DFT results

Q: What does r2SCAN give for Ta5NbTe6 (P-62m)?
A: The calculated band gap is 0.00 eV.

Q: What does MS0 give for MnRhPtAl (F-43m)?
A: The calculated band gap is 0.00 eV.

Task: estimate the HSE06 result for MgCu2Ga (P4/mmm) ([100]–[001] shear strain: +1.2%).
Answer: calculated band gap 0.00 eV

Task: estimate the r2SCAN result for V4B2SnGe (P-6m2).
Answer: calculated band gap 0.00 eV

Q: What does LDA give for Ti4N (Pm-3m) (on the lattice of Zr4N)?
A: The calculated band gap is 0.00 eV.

Task: estimate the r2SCAN result for V2Ni4AlGa5 (I4/mmm).
Answer: calculated band gap 0.00 eV

Task: estimate the HSE06 result for MgCdSeS (I41md).
Answer: calculated band gap 1.42 eV

Task: estimate the r²SCANh result for rhombohedral KNbO3 (R3m).
Answer: calculated band gap 3.49 eV

Task: estimate the r2SCAN result for ordered Si0.5Ge0.5 (Imm2) (at p = 0.5 GPa).
Answer: calculated band gap 0.21 eV
In the lab, Si0.5Ge0.5 (alloy, amorphous) shows an optical gap of 1.45 eV (film, hydrogenated a-Si,Ge:H, about 50 at.% Ge, glow discharge, Tauc plot).

Q: What does HISS give for NbWAlCu (Pmm2)?
A: The calculated band gap is 0.00 eV.

Task: estimate the HSE06 result for HfZr2PbO8 (I-42m) (at 7.5 GPa).
Answer: calculated band gap 3.69 eV

Task: estimate the revTPSS result for Al4BAs5 (R3m).
Answer: calculated band gap 0.49 eV

Q: What does GW (G0W0@HSE06) give for MgO (P3m1)?
A: The calculated band gap is 6.72 eV.
When MgO (rock salt, Fm-3m) is measured, the band gap is 7.83 eV.

Q: What does BEEF-vdW give for Hf4InGeN2 (P-6m2)?
A: The calculated band gap is 0.00 eV.

Task: estimate the PBEsol result for Zr2TiN3 (Immm).
Answer: calculated band gap 0.00 eV

Q: What does r²SCANh give for NaBeSb (P4/nmm) (lattice fixed to that of NaBeAs)?
A: The calculated band gap is 1.09 eV.

Task: estimate the r2SCAN result for Nb4Ti2Mo3 (P-3m1).
Answer: calculated band gap 0.00 eV

Q: What does HISS give for CuCl3 (C2/m) (-1.2% [001] uniaxial strain)?
A: The calculated band gap is 1.91 eV.

Task: estimate the PBEsol+DMFT result for MgY2Rh2 (Immm) (at 6 GPa).
Answer: calculated band gap 0.00 eV

Q: What does B1WC give for Sc2ZnTiO6 (R-3)?
A: The calculated band gap is 4.58 eV.

Q: What does HSE06 give for NaSr2InI2Br4 (P1) (at p = 0.5 GPa)?
A: The calculated band gap is 4.08 eV.

Task: estimate the HSE06+D3(BJ) result for InGaSe2I2 (Cm) ((010) in-plane biaxial strain of -0.75%).
Answer: calculated band gap 1.97 eV

Q: What does LDA (VWN) give for HfTiNbSe6 (R3)?
A: The calculated band gap is 0.00 eV.

Q: What does r²SCAN0 give for BiPSe2I2 (Pm)?
A: The calculated band gap is 2.00 eV.